## alpha-quartz SiO2 (P3121), +2% biaxial strain in the (0001) plane
HSE06@PBE results
calculated Eg: 7.56 eV
expt.: unstrained SiO2 (quartz, P3121): band gap = 9.0 eV (approximate)

## δ′-NbN (P6₃/mmc, No. 194)
DFT-PBE results
mean atomic volume: 10.9 A^3/atom
expt.: volume = 10.55 Å³/atom (diffraction)

## WSi (Pm3̄m, No. 221)
DFT-PBE results
enthalpy of formation: 0.13 eV per atom

## Pt₃Ir (P6̄m2, No. 187)
DFT-r2SCAN results
density of states within about 0.2 eV of the Fermi energy: 1.712 states/eV per atom
mean Fermi velocity ⟨vF⟩: 3.170 10⁵ m/s
orientationally averaged unscreened plasma frequency: 6.774 eV
bare in-plane plasma frequency ωp,ab: 7.098 eV
Drude plasma energy ħω_p along the c axis: 6.076 eV
ρ0λ averaged over transport directions: 4.962 10⁻¹⁶ Ω m²

## beta-Sn, ε_biax = -1% in the (001) plane
DFT-PBEsol results
strain perpendicular to the (001) plane: 0.611 %

## NaAgBr₂ (P4/mmm, No. 123)
DFT-PBE results
mean atomic volume: 25.9 A^3/atom

## MgCNi₃ (Pm3̄m, No. 221), ε_biax = -1.2% in the (001) plane
DFT-PBEsol results
volumetric mass density: 6.678 g/cm^3
average nearest-neighbor distance ⟨dNN⟩: 2.025 angstrom
d_min(Mg–first shell): 2.635 angstrom
longest Mg–X distance (X = first-shell neighbor): 2.662 angstrom
strain perpendicular to the (001) plane: 0.801 %

## magnesite (MgCO3) (R-3c)
PBEsol+D3(BJ) results
calculated min. direct gap: 5.500 eV

## γ-CuTi-type ZrAg
DFT-PBEsol results
density of states within about 0.2 eV of the Fermi energy: 0.556 states/eV per atom
mean Fermi velocity ⟨vF⟩: 5.025 10⁵ m/s
orientationally averaged unscreened plasma frequency: 4.635 eV
bare in-plane plasma frequency ωp,ab: 4.746 eV
Drude plasma energy ħω_p along the c axis: 4.402 eV
ρ0λ averaged over transport directions: 12.48 10⁻¹⁶ Ω m²

## Li₂PtGa (F4̄3m, No. 216)
PET-OMAD-S (machine-learned potential) results
bulk elastic modulus: 87 GPa

## LaPb₃Te₄ (Pm3̄m, No. 221)
DFT-PBEsol results
volumetric mass density: 7.808 g/cm^3
average nearest-neighbor distance ⟨dNN⟩: 3.233 angstrom
length of lattice vector a: 6.466 angstrom
avg. distance from La to its 6 NNs: 3.233 angstrom
avg. distance from Pb to its 6 NNs: 3.233 angstrom

## Sr3Ga3SiGe2H3 (R3)
PET-OMAD-S (machine-learned potential) results
enthalpy of formation: -0.51 eV per atom